First-principles data

Compound & Symmetry & System & experiment & Method & Result \\
\hline
GaAlPSb & Pmm2 & - & - & GGA-PBE & calculated bandgap 0.31 eV \\
magnesium cadmium sulfide MgCdS$_{2}$ & P3m1 & - & - & GGA-PBEsol & elastic constant C$_{33}$ 86.79 GPa; elastic constant C$_{44}$ 15.83 GPa; isotropic Poisson ratio (VRH) 0.368; longitudinal acoustic velocity (polycrystalline average) 4.845 km/s; polycrystalline shear wave velocity 2.214 km/s; Debye temperature from elastic constants 258.7 K \\
antiperovskite MgCNi$_{3}$ & - & -3.6% biaxial strain parallel to (001) & - & GGA-PBEsol & out-of-plane (c-axis) ρλ product 10.34 10⁻¹⁶ Ω m²; strain energy 37.68 meV/atom; mean in-plane stress σ$_{∥}$ (positive = tensile) -16.98 GPa \\
B2 MgAg & Pm$\bar{3}$m & - & volume 18.16 Å³/atom (diffraction) & EAM (force field) & volume per atom 19.7 Å3/atom \\
rock-salt silver chloride & Fm$\bar{3}$m & - & band gap 3.2 eV (rock-salt, 300 K, indirect) & PBE+D3(BJ) & calculated bandgap 0.81 eV \\
cadmium zinc selenide CdZnSe$_{2}$ & P$\bar{4}$m2 & -3% [001] uniaxial strain, lateral dimensions fixed & unstrained CdZnSe2 (alloy, F-43m): band gap 2.1 eV (experimental value quoted from Adachi's 2009 compilation) & GGA-PBEsol & calculated bandgap 0.82 eV \\
CdBeSSe & P3m1 & - & - & GLLB-SC & hole effective mass (harmonic mean over directions) 0.540 m0 \\
Nb2MoRu & P4/mmm & - & - & GGA-PBEsol & lowest ω$_{opt}$(Γ) (< 0 if imaginary) 123.4 1/cm; phonon-limited in-plane resistivity ρ$_{ab}$ at room temperature 12.62 μΩ cm; ρ$_{c}$ (phonon-limited, 300 K) 14.00 μΩ cm; electron-phonon mass enhancement parameter λ 0.255; electron mean free path at room temperature 14.94 nm \\